Computed values

wurtzite ZnSe in P63mc | DFT-PBEsol (remark: doubtful) | average high-frequency dielectric constant: 7.283 [expt.: ZnSe (F-43m): electronic permittivity = 5.7]
MgZnO2 in P3m1, No. 156, +3% biaxial strain parallel to (0001), zero out-of-plane strain | DFT-r2SCAN | average high-frequency dielectric constant: 3.553 | static refractive index n(0) averaged over directions: 1.885
AlB3P4 in P-43m, No. 215 | DFT-PBEsol (remark: doubtful) | average high-frequency dielectric constant: 10.11
Ca4Sb2O in I4/mmm, No. 139, cell parameters taken from Ca4As2O | DFT-PBE (remark: doubtful) | average high-frequency dielectric constant: 10.31 | static refractive index n(0) averaged over directions: 3.212
cubic BaSnO3 in Pm-3m, No. 221 | DFT-PBE (remark: doubtful) | average high-frequency dielectric constant: 5.473 | static refractive index n(0) averaged over directions: 2.340 [expt.: electronic permittivity = 3.3 (single crystal, 298 K, flux-grown), refractive index = 2.07 (single crystal, at 800 nm, melt-grown, ellipsometry)]
Y2ScInN4 in I-4m2, No. 119 | DFT-PBE (remark: doubtful) | average high-frequency dielectric constant: 10.16
4H-SiC in P63mc, -3% uniaxial strain along [0001] | DFT-PBE | average high-frequency dielectric constant: 7.035 [expt.: unstrained SiC (4-layer polytype, P63mc): electronic permittivity = 6.78 (along c, fit to measured refractive indices)]
Al3As2Sb in I-4m2, No. 119 | DFT-PBE (remark: doubtful) | average high-frequency dielectric constant: 10.56 | static refractive index n(0) averaged over directions: 3.250
HfSiO4 in F-43m, No. 216, ε_biax = -2.4% in the (001) plane | DFT-PBEsol | average high-frequency dielectric constant: 2.238 | static refractive index n(0) averaged over directions: 1.496 | optical anisotropy Δn (ne − no): 0.029 [expt.: unstrained HfSiO4 (phase not stated): electronic permittivity = 3.8]
InAlN2 in P3m1, No. 156, ε_biax = +1.5% in the (0001) plane | DFT (LDA) (remark: doubtful) | average high-frequency dielectric constant: 6.096
Cd2SSe in P3m1, -2.4% biaxial strain in the (0001) plane | DFT-PBE (remark: doubtful) | average high-frequency dielectric constant: 7.172 | static refractive index n(0) averaged over directions: 2.678 [expt.: Cd2SSe (alloy, P63mc): refractive index = 2.35 (film, transmission)]
RbAuSe in Cmcm, No. 63 | DFT-PBEsol | average high-frequency dielectric constant: 4.872 | static refractive index n(0) averaged over directions: 2.207
CdZnSe2 in P-4m2 | DFT-PBE (remark: doubtful) | average high-frequency dielectric constant: 7.980 | static refractive index n(0) averaged over directions: 2.825
wurtzite CdS in P63mc, No. 186, ε_biax = -0.75% in the (0001) plane | DFT-PBEsol (remark: doubtful) | average high-frequency dielectric constant: 6.410 | static refractive index n(0) averaged over directions: 2.532 [expt.: unstrained CdS (P63mc): refractive index = 2.5 (visible spectrum); unstrained CdS (wurtzite, P63mc): electronic permittivity = 5.32 (298 K)]
CsRbZrCl6 in F-43m, No. 216 | DFT-PBE | average high-frequency dielectric constant: 2.776 | static refractive index n(0) averaged over directions: 1.666 | optical anisotropy Δn (ne − no): 0.000 | frequency of the lowest Γ-point optical mode (negative values denote imaginary frequencies): 11.70 cm⁻¹
WN2 in Fd-3m, No. 227, +3% [001] uniaxial strain | DFT-PBE (remark: doubtful) | average high-frequency dielectric constant: 12.38 | static refractive index n(0) averaged over directions: 3.518
Sr2ZnN2 in I4/mmm, +2% biaxial strain in the (100) plane | DFT (LDA) (remark: doubtful) | average high-frequency dielectric constant: 6.344 | static refractive index n(0) averaged over directions: 2.519
ScGa3Al2N6 in P3m1 | DFT-r2SCAN | average high-frequency dielectric constant: 5.200
CdZnTe2 in P3m1 | DFT-PBEsol (remark: doubtful) | average high-frequency dielectric constant: 9.015 | static refractive index n(0) averaged over directions: 3.002
K2PtC2 in P-3m1, No. 164, +1.8% [11-20]/[1-100] shear strain | DFT-PBE (remark: doubtful) | average high-frequency dielectric constant: 8.479 | static refractive index n(0) averaged over directions: 2.912
rock-salt MgO, ε = -2.4% along [111], all other strain components zero | PBE+D3(BJ) | average high-frequency dielectric constant: 3.129 | static refractive index n(0) averaged over directions: 1.769 | optical anisotropy Δn (ne − no): -0.009 [expt.: unstrained MgO (periclase, Fm-3m): refractive index = 1.66 (at 4300 nm); unstrained MgO (rocksalt, Fm-3m): electronic permittivity = 2.95 (single crystal, 295 K, infrared reflectance)]
cubic Hf3N4 | DFT-PBEsol (remark: doubtful) | average high-frequency dielectric constant: 11.52 | static refractive index n(0) averaged over directions: 3.394
rhombohedral BaTiO3, ε = +2% along [0001], all other strain components zero | DFT-PBE | average high-frequency dielectric constant: 5.320 | static refractive index n(0) averaged over directions: 2.307 | optical anisotropy Δn (ne − no): -0.158 [expt.: unstrained BaTiO3 (P4mm): electronic permittivity = 5.4; unstrained BaTiO3 (phase not stated): refractive index = 2.4 (single crystal, at 589 nm, described as isotropic); unstrained BaTiO3 (tetragonal, P4mm): size of the birefringence = 0.072 (single crystal, at 546.1 nm)]
SrCaHf2O6 in Imm2 | DFT (LDA) | average high-frequency dielectric constant: 4.449 | static refractive index n(0) averaged over directions: 2.109